Computed values

At the DFT-PBE level, a two-dimensional structure of Ge1 Sb2 Se1 Te3 shows a calculated minimum direct band gap of 0.880 eV.
According to GLLB-SC, P2 Pb1 Si1 (R3m) has a calculated minimum direct band gap of 1.596 eV.
At the DFT-PBEsol level, Cs1 H1 (Pm-3m) shows a calculated minimum direct band gap of 2.544 eV. In the lab, Cs1 H1 (Fm-3m) shows a band gap of 4.4 eV (at zero pressure).
At the WC level, F8 K1 Mg2 Sc1 (Cm) shows a calculated minimum direct band gap of 5.279 eV.
At the HSE06@PBE level, Mo1 O6 W1 (Pmm2) (under biaxial strain of +2% in the (010) plane, other dimensions fixed) shows a calculated minimum direct band gap of 2.316 eV.
At the HSEsol level, cubic CsPbBr3 (Pm-3m) (external pressure of 2 GPa) shows a calculated minimum direct band gap of 1.878 eV.
According to r²SCAN+rVV10, Al6 As2 N3 P1 (Cm) has a calculated minimum direct band gap of 0.589 eV.
According to GW (G0W0@PBE), BaPbTiSnO6 (F-43m) (+2.4% uniaxial strain along [001]) has a calculated minimum direct band gap of 3.876 eV.
At the PBEsol0 level, alpha-CsPbI3 (Pm-3m) shows a calculated minimum direct band gap of 2.342 eV.
At the DFT-HSE06 level, ZrS2 (Pa-3) shows a calculated minimum direct band gap of 1.193 eV.
At the HSEsol level, Ca1 O6 Pb1 Ti2 (Cmcm) shows a calculated minimum direct band gap of 2.221 eV.
At the DFT-HSE06 level, Al3 In1 N4 (Pm-3m) shows a calculated minimum direct band gap of 4.515 eV.
At the PBEsol+D3 level, melilite-type Sr2MgSi2O7 (P-421m) (on the lattice of Sr2MgGe2O7) shows a calculated minimum direct band gap of 4.456 eV.
According to AM05, Ge1 Si1 (Pmma) (under biaxial strain of -3% in the (010) plane, other dimensions fixed) (remark: doubtful: the gap is so narrow that the bands may be crossed or inverted) has a calculated minimum direct band gap of 0.250 eV.
At the GLLB-SC level, S2 Si1 (P6_222) shows a calculated minimum direct band gap of 3.785 eV.
According to HSE06@PBE, O2 Sn1 (C2/c) has a calculated minimum direct band gap of 2.749 eV. Experiment gives O2 Sn1 (rutile, P42/mnm) a band gap of 3.5 eV.
At the PBE0@PBE level, Cd1 S1 Se3 Zn3 (R3m) (-1% axial strain in the [1-100] direction) shows a calculated minimum direct band gap of 2.788 eV.
At the PBE0 level, Ba1 O6 Sr1 Ti2 (Cm) (under biaxial strain of +1.5% in the (001) plane) shows a calculated minimum direct band gap of 4.701 eV. When Ba1 O6 Sr1 Ti2 (alloy, Pm-3m) is measured, the smallest direct gap is 3.96 eV (film, optical transmittance).
At the vdW-DF level, La2 O6 Sc1 Y1 (P3m1) shows a calculated minimum direct band gap of 3.658 eV.
At the DFT-HSE06 level, S1 Se1 Zn2 (P3m1) (under biaxial strain of +1.6% in the (0001) plane) shows a calculated minimum direct band gap of 2.633 eV.
At the PBE0@PBE level, W4S5Se3 (Pm) shows a calculated minimum direct band gap of 2.347 eV.
At the DFT-PBEsol level, Al1 La2 O6 Sc1 (P4/mmm) (external pressure of 1.5 GPa) shows a calculated minimum direct band gap of 2.819 eV.
At the HSE06@PBE level, Al1 Ga2 In1 Se6 (Cm) shows a calculated minimum direct band gap of 1.680 eV.
According to GW (G0W0@PBE), Mg1 S2 (R-3m) has a calculated minimum direct band gap of 2.522 eV.
At the DFT-PBEsol level, ilmenite-type LiNbO3 shows a calculated minimum direct band gap of 3.973 eV. As measured, LiNbO3 (R3c) has a smallest direct gap of 4.12 eV (optical absorption).
At the HSE03 level, alpha-quartz SiO2 (P3_221) (under biaxial strain of +1.5% in the (11-20) plane, other dimensions fixed) shows a calculated minimum direct band gap of 7.641 eV. In the lab, unstrained SiO2 (P42/mnm) shows an optical gap of 8.75 eV (single crystal, 290 K, optical absorption threshold).
At the PBE+D3(BJ) level, BeGeS3 (R3m) (-2.4% biaxial strain in the (0001) plane, other dimensions held) shows a calculated minimum direct band gap of 1.133 eV.
At the DFT (LDA) level, S7 Se1 Sn4 (Pm) shows a calculated minimum direct band gap of 0.856 eV.
At the GW (G0W0@PBE) level, HfTiS4 (P2/m) (remark: doubtful: the step to a band edge, which was taken from another method's bands, may not hold here) shows a calculated minimum direct band gap of 1.275 eV.
According to PBE0@PBE, 4H-SiC (P63mc) (+0.8% uniaxial strain along [1-100]) has a calculated minimum direct band gap of 5.040 eV. Experiment gives unstrained SiC (3C, F-43m) a smallest direct gap of 6.0 eV (298 K).
At the HSE06@PBE level, Ta3NbO10 (Amm2) (-1.2% biaxial strain in the (001) plane) shows a calculated minimum direct band gap of 4.831 eV.
At the mBJ level, Hf1 O6 Pb2 Zr1 (P4/mmm) shows a calculated minimum direct band gap of 3.560 eV.